Simulation summary

compound	symmetry	system	method	remark	result	experiment
ditantalum boride	#140	+3% uniaxial deformation along [100]	r2SCAN-L	-	DOS near E_F (about ±0.2 eV) 0.467 states/eV per atom	-
BiIn2Cu	#160	+2.4% isotropic strain within the (0001) plane	LDA	-	DOS near E_F (about ±0.2 eV) 0.427 states/eV per atom; average v_F 9.154 10⁵ m/s	-
delafossite CoPdO2	#166	+2.4% shear, axes [1-100] and [0001]	r2SCAN	-	DOS near E_F (about ±0.2 eV) 0.133 states/eV per atom; strain energy 1.131 meV per atom; τ 1.467 GPa	-
Sc2Se	#186	-	SCAN	-	DOS near E_F (about ±0.2 eV) 1.074 states/eV per atom	-
Al5NiCo2	#107	+2.4% axial strain along [100] at fixed cross-section	LDA	-	DOS near E_F (about ±0.2 eV) 0.499 states/eV per atom	-
GaSb2Se	#160	+3.6% shear, axes [0001] and [11-20]	GAM	-	DOS near E_F (about ±0.2 eV) 0.401 states/eV per atom; average v_F 5.431 10⁵ m/s	-
hexagonal niobium diboride	-	-	SCAN	-	DOS near E_F (about ±0.2 eV) 0.336 states/eV per atom; average v_F 8.416 10⁵ m/s	-
ZnAg4Sr	#187	+1% isotropic strain within the (0001) plane	r2SCAN+SOC	doubtful	DOS near E_F (about ±0.2 eV) 0.417 states/eV per atom	-
Ta4Au3Co	#164	-	HSE06	-	DOS near E_F (about ±0.2 eV) 0.413 states/eV per atom	-
Cu3CS4	#121	-	r2SCAN+D3(BJ)	-	DOS near E_F (about ±0.2 eV) 0.618 states/eV per atom	-
GaY2CaO	#123	-	HSE06	-	DOS near E_F (about ±0.2 eV) 0.318 states/eV per atom	-
CuAu3	#139	-	LDA	-	DOS near E_F (about ±0.2 eV) 0.259 states/eV per atom; average v_F 11.58 10⁵ m/s	-
NbLaB4	#191	-	r2SCAN	-	DOS near E_F (about ±0.2 eV) 0.153 states/eV per atom; VRH shear modulus G 199.9 GPa; E_Hill 449.2 GPa; c11 488.2 GPa; c12 16.62 GPa; c13 97.47 GPa	-
InTe2	#164	-0.5% isotropic strain within the (10-10) plane	r2SCAN+SOC	-	DOS near E_F (about ±0.2 eV) 0.536 states/eV per atom; average v_F 7.076 10⁵ m/s	-
PtCu6Ge	P-6m2	-	PBEsol	-	DOS near E_F (about ±0.2 eV) 0.293 states/eV per atom	-
D019 WIr3	P63/mmc	+0.8% biaxial strain in the (11-20) plane	r2SCAN	-	DOS near E_F (about ±0.2 eV) 0.526 states/eV per atom; strain energy 4.459 meV per atom; avg. in-plane stress (+ = tension) 6.047 GPa	-
Sn2CoNiLa	#129	-	r2SCAN	-	DOS near E_F (about ±0.2 eV) 0.684 states/eV per atom; spin polarisation near the Fermi level -15.98 %; maximum site-projected spin moment 1.239 Bohr magnetons	-
ordered HfCoSi0.5Ge1.5	#38	-	HSE06	-	DOS near E_F (about ±0.2 eV) 0.307 states/eV per atom	-
Sn2AgCa	#129	-	SOGGA	-	DOS near E_F (about ±0.2 eV) 0.473 states/eV per atom	-
Hf4N3	#166	-	vdW-DF-cx	-	DOS near E_F (about ±0.2 eV) 0.396 states/eV per atom	-
Sn3Se2Te4	#187	lattice fixed to that of Mo3Se2Te4	vdW-DF2	-	DOS near E_F (about ±0.2 eV) 0.661 states/eV per atom	-
Ni2ZnLu2	#71	-1.5% uniaxial deformation along [100]	PBEsol	-	DOS near E_F (about ±0.2 eV) 0.619 states/eV per atom; strain energy 1.510 meV per atom; uniaxial normal stress (compression negative) -1.715 GPa	-
lutetium	#194	+1.5% uniaxial deformation along [11-20]	HSE06	-	DOS near E_F (about ±0.2 eV) 1.548 states/eV per atom; average v_F 3.174 10⁵ m/s; strain energy 1.196 meV per atom; uniaxial normal stress (compression negative) 0.889 GPa	-
FeRhPdMn	I-4m2	at 6 GPa	LDA (VWN)	-	DOS near E_F (about ±0.2 eV) 0.896 states/eV per atom; average v_F 2.741 10⁵ m/s; maximum site-projected spin moment 2.966 Bohr magnetons	-
Ni2Co2Ir	#12	-	r2SCAN	-	DOS near E_F (about ±0.2 eV) 0.983 states/eV per atom; spin polarisation near the Fermi level -53.22 %; maximum site-projected spin moment 1.964 Bohr magnetons	-
TiRu3Al5	Imm2	at 7.5 GPa	PBEsol	-	DOS near E_F (about ±0.2 eV) 0.421 states/eV per atom	-
MoZr2Mg	#123	+2.25% uniaxial deformation along [001]	MN12-SX	-	DOS near E_F (about ±0.2 eV) 0.741 states/eV per atom; average v_F 3.911 10⁵ m/s	-
Al3Ru4Nb	#65	+1.6% isotropic strain within the (100) plane	HSE06	-	DOS near E_F (about ±0.2 eV) 0.260 states/eV per atom; strain energy 10.66 meV per atom; avg. in-plane stress (+ = tension) 7.524 GPa	-
Si5C3	P-4m2	-	HSE06	doubtful: the k-mesh, or the interpolation on it, may be too coarse	DOS near E_F (about ±0.2 eV) 0.057 states/eV per atom	-
Bi5InMg2	#139	-	r2SCAN	doubtful: it relaxed to a cell whose proportions differ from the given one's by over 8%	DOS near E_F (about ±0.2 eV) 0.576 states/eV per atom; VRH shear modulus G 6.39 GPa; E_Hill 18.35 GPa; c11 61.51 GPa; c12 45.43 GPa; c13 44.33 GPa	-
Cr2Sc2CSi2	#12	+1% uniaxial deformation along [001]	r2SCAN	-	DOS near E_F (about ±0.2 eV) 0.345 states/eV per atom; strain energy 0.732 meV per atom; uniaxial normal stress (compression negative) 1.657 GPa	-
MnAu2	#139	-	r2SCAN+SOC	-	DOS near E_F (about ±0.2 eV) 0.327 states/eV per atom; maximum site-projected spin moment 4.114 Bohr magnetons; largest absolute orbital contribution to an atom's magnetic moment 0.011 Bohr magnetons	ordered moment = 3.6 μB (powder, for Mn, 0 K, neutron diffraction)